Task: estimate the PET-MAD-S 1.6 (machine-learned potential) result for Sr₂Ca₂Bi₂S [I4/mmm, no. 139] (uniaxial strain ∥ [001]: -1.5%).
Answer: V/N 34.0 Å^3/atom

Task: estimate the r²SCAN-L result for LuGeBi [Cmcm, no. 63].
Answer: V/N 24.7 Å^3/atom

When Nb3Sb (Pm-3n) at ambient pressure is measured, the volume is 18.19 Å³/atom (diffraction).
Task: estimate the r²SCAN result for Cr3Si-type Nb₃Sb (at 2 gigapascals).
Answer: V/N 18.2 Å^3/atom

Task: estimate the GGA-PBEsol result for ScGaN2 [Pmc21].
Answer: V/N 12.6 Å^3/atom

Experiment gives MgS (Fm-3m) a volume of 17.61 Å³/atom (diffraction).
Task: estimate the PET-MAD-S 1.6+D3(BJ) (machine-learned potential) result for magnesium monosulfide (MgS) [P4₂/mnm, no. 136].
Answer: V/N 23.3 Å^3/atom

Q: What does GGA-PBEsol give for Sc₂InAlN₄ [P4mm, no. 99]?
A: The V/N is 10.9 Å^3/atom.

Task: estimate the HSE result for Sr2AgZn [Amm2].
Answer: V/N 32.8 Å^3/atom

Task: estimate the MACE-MPA-0 (machine-learned potential) result for MgZn2O3 [Immm].
Answer: V/N 10.0 Å^3/atom